Simulation summary

HgCd3GeTe6 in Cc, temperature: 300
functional: PBEsol
phonon thermal conductivity κ_ph in the best heat-conducting direction at room temperature (Boltzmann transport, PBEsol functional): 0.36 W/m-K
directionally averaged isotopically pure lattice thermal conductivity κ_lat at room temperature from the Boltzmann transport equation with the PBEsol functional: 0.34 W/m-K
τ_4ph⁻¹/τ_tot⁻¹ of heat-carrying modes (300 K, BTE, PBEsol): 19.9 %
MFP above which phonons contribute half of κ_L at room temperature from the Boltzmann transport equation with PBEsol: 25.7 nm
lattice thermal conductivity along the a axis at room temperature from the Boltzmann transport equation with the PBEsol functional: 0.36 W/m-K
lattice thermal conductivity along the b axis at room temperature from the Boltzmann transport equation with PBEsol: 0.34 W/m-K

orthorhombic LaNaO₆Rh₂ in Pmn2₁, no. 31
functional: r2SCAN
bulk modulus: 180 GPa

trigonal Cl₆TiW in P-31m, no. 162
functional: r²SCAN+U+rVV10
largest local moment: 1.84 μB
magnetic polarization J: 0.12 T

cubic Cu₃NaSe₄Ti in P-43m, no. 215, temperature: 300
functional: PBEsol
lattice thermal conductivity κ_l parallel to c at room temperature from Boltzmann transport calculations with the PBEsol functional: 1.32 W/m-K

cubic NiO₂ (nickel(IV) oxide) in Pa-3, no. 205
functional: r²SCAN+U
E_f: -0.8 eV/atom

Mg2SiTe4 in I-4
functional: r2SCAN
E_f: -0.6 eV/atom

LaCu3Ga4O12 in Im-3
functional: r²SCAN+U
density: 6.69 g/cm3
signed distance to the hull of all other phases (positive above): 32 meV/atom

O3-NaO₂Sc
functional: r2SCAN
theoretical band gap: 4.6 eV

orthorhombic H₆ScTh₂ in Immm, no. 71
functional: r2SCAN
E_f: -0.6 eV/atom

Ge3TeSe2 in P3m1
functional: HSE06
theoretical direct band gap: 0.82 eV

trigonal Sn₂Se₃ (tin sesquiselenide) in P-3m1, no. 164
functional: r²SCAN+rVV10
majority-minus-minority spin polarisation of the current: 0.00 %
square root of the Fermi-surface average of v_F²: 5.03 10⁵ m/s
ħω_p (minimum over directions): 2.55 eV
ρ × λ: 32.0 10⁻¹⁶ Ω m²
product of bulk resistivity and mean free path along the most favourable axis: 29.6 10⁻¹⁶ Ω m²
product of bulk resistivity and mean free path along the least favourable axis: 38.2 10⁻¹⁶ Ω m²

cubic SnO₂ (stannic oxide) in Fd-3m, no. 227
functional: r²SCAN+rVV10
density: 2.92 g/cm3
signed distance to the hull of all other phases (positive above): 639 meV/atom
cohesive energy (E_coh): 4.37 eV/atom
experimental value: SnO2 (cassiterite, P42/mnm): density 6.993 g/cm³; SnO2 (tetragonal, P42/mnm): cohesive energy 4.7372 eV per atom (0 K)

AlSbO4 in Cmm2
functional: r2SCAN
bulk modulus: 225 GPa

orthorhombic CdInO₄Sc in Pnma, no. 62
functional: r2SCAN
shear modulus G: 56 GPa
tensile modulus: 152 GPa

ZnGa3Al2As6 in P-4m2
functional: r2SCAN
width of the hyperbolic energy window: 0.00 eV
chroma C*: 11
L* value: 58
red–green coordinate a*: -2
b* color value (+ yellow, − blue): -11
smallest principal value of ħω_p: 1.23 eV

MgPd2Sn in Fm-3m
functional: r2SCAN
square root of the Fermi-surface average of v_F²: 10.50 10⁵ m/s
ħω_p,a: 7.56 eV
ω_p (E ∥ b): 7.56 eV
c-axis plasma energy ħω_p: 7.56 eV

(11-20)-oriented trigonal CGaGeN surface in P3m1, no. 156
functional: r2SCAN
ionization potential: 5.5 eV

tetragonal scheelite BiVO4 in I41/a
functional: r2SCAN
shear modulus G: 46 GPa
tensile modulus: 123 GPa

orthorhombic Ge₂NiO₃₆Sr₁₈Ti₆ in Fmmm, no. 69
functional: r2SCAN
remark: without LO-TO splitting
ω_max(Γ): 809 cm⁻¹

hexagonal O₁₂Ra₄SnTi₂Zr in P6₃mc, no. 186
functional: HSE06
E_f: -2.9 eV/atom

rhombohedral CsSnCl₃ (cesium trichlorostannate) in R3m, no. 160
functional: r²SCAN+rVV10
theoretical direct band gap: 1.37 eV
experimental value: CsSnCl3 (cubic perovskite, Pm-3m): band gap 2.83 eV (powder, 300 K, UV-visible diffuse reflectance)

(001)-oriented orthorhombic AsRhSe surface in Pbca, no. 61
functional: the study of adsorption in HSE06 (starting from r²SCAN+rVV10's structures)
HSE06 ΔE_ads(O): 2.12 eV

NaMoOBr2F3 in C2/m
functional: rev-vdW-DF2
atomic volume: 20 A^3/atom

(10-14)-oriented rhombohedral Bi₂HfMnO₆ surface in R3, no. 146
functional: r²SCAN+U
surface energy γ: 0.8 J/m²